Simulation summary

With MACE-MPA-0 (machine-learned potential), we obtain for trigonal SrBi2Se6 (P-31m) a volume per atom of 32.6 Å³/atom.
With r2SCAN, we obtain for tetragonal Hf4GaP (I422) a volume per atom of 18.5 Å³/atom.
With EAM (force field), we obtain for MoPd2 (Immm) a volume per atom of 15.8 Å³/atom.
With r2SCAN, we obtain for monoclinic NbW4Mo (C2/m) (-1.5% uniaxial strain along [010]) a volume per atom of 16.1 Å³/atom.
Calculations on TeO2 (Fdd2) (-1% uniaxial strain along [010]) with r2SCAN yield a volume per atom of 15.8 Å³/atom. Measurements on unstrained TeO2 (P41212) find a volume of 14.70 Å³/atom (diffraction).
Calculations on RbAuC2 (P4/mmm) (-4.5% uniaxial strain along [001]) with WC yield a volume per atom of 24.6 Å³/atom.
Calculations on Tl4SiGe3P4 (Cm) with HSE06 yield a volume per atom of 25.5 Å³/atom.
Calculations on cubic MnCoNiZn (F-43m) with PBEsol yield a volume per atom of 11.2 Å³/atom.